Calculated properties

La3Rh2Ga3 (space group P-62m, No. 189) by DFT-PBEsol -> enthalpy of formation -0.64 eV/atom
Nb8NiPt3 (space group C2/m, No. 12) by MACE-MPA-0 (machine-learned potential) -> enthalpy of formation -0.34 eV/atom
Sr3Zn3Cd2InGa6 (space group C2, No. 5) by DFT (r2SCAN) -> enthalpy of formation -0.40 eV/atom
Cs3KTe2Cl8I4 (space group P-4m2, No. 115) by DFT (r2SCAN) -> enthalpy of formation -1.34 eV/atom
SrEuMg2Bi4 (space group Cmcm, No. 63) by MACE-MPA-0 (machine-learned potential) -> enthalpy of formation -0.59 eV/atom
Pd3Au4Cu (space group C2/m, No. 12) by DFT (LDA) (remark: doubtful: it includes the strain energy of another functional's geometry) -> enthalpy of formation -0.04 eV/atom
Hf2NbTe2 (space group I4/mmm, No. 139) by rev-vdW-DF2 -> enthalpy of formation -0.59 eV/atom
Fe2P2O7 (space group P21/c, No. 14) by r²SCAN+rVV10 -> enthalpy of formation -2.10 eV/atom
UBi2 (space group P4/nmm) by DFT (r2SCAN) (remark: not the ground state; doubtful: it includes the strain energy of another functional's geometry) -> enthalpy of formation -0.21 eV/atom [measured: formation enthalpy = -102 kJ/mol (298 K)]
LaIrPtSi2 (space group P4/nmm) by DFT (r2SCAN) -> enthalpy of formation -1.20 eV/atom
VMo4GeSi2 (space group I4/mcm, No. 140) by PET-OMat-S (machine-learned potential) -> enthalpy of formation -0.35 eV/atom
FrK2As (space group Fm-3m, No. 225) by r²SCAN+D4 -> enthalpy of formation -0.40 eV/atom
La3CrAlS7 (space group P63, No. 173) by DFT (LDA) (remark: doubtful: it includes the strain energy of another functional's geometry) -> enthalpy of formation -1.78 eV/atom
W2O3I4 (space group C2/m, No. 12) by rVV10 -> enthalpy of formation -1.37 eV/atom
Sc3TeSe (space group P21/m, No. 11) by DFT-PBEsol -> enthalpy of formation -1.14 eV/atom
Ti5Cr (space group Cmmm, No. 65) by MACE-MPA-0 (machine-learned potential) -> enthalpy of formation 0.03 eV/atom
TiSb (space group P213, No. 198) by PET-MAD-S 1.6 (machine-learned potential) -> enthalpy of formation -0.54 eV/atom [measured: TiSb (P63/mmc): formation enthalpy = -126.6 kJ/mol (powder, 298 K, high-temperature direct synthesis calorimetry)]
Co8B3C (space group C2/m, No. 12) by DFT-PBEsol (remark: doubtful: the cell's symmetry or starting geometry may have kept it from a lower structure) -> enthalpy of formation -0.05 eV/atom
CN (space group Pnnm) by PET-MAD-S 1.6 (machine-learned potential) -> enthalpy of formation 0.32 eV/atom
Hf2MoPd (space group P4/mmm) by MS1 (remark: doubtful: it includes the strain energy of another functional's geometry) -> enthalpy of formation -0.50 eV/atom
Sr2Ga3 (space group Cmcm) by r²SCAN+SOC -> enthalpy of formation -0.56 eV/atom
CdPbTa2O7 (space group Imma, No. 74) by DFT-PBEsol -> enthalpy of formation -2.35 eV/atom
Zr3Au (space group P4/mmm, No. 123) by DFT-PBEsol -> enthalpy of formation -0.33 eV/atom
FeRu4CoAl6 (space group Amm2, No. 38) by DFT (r2SCAN) (remark: not the ground state) -> enthalpy of formation -0.64 eV/atom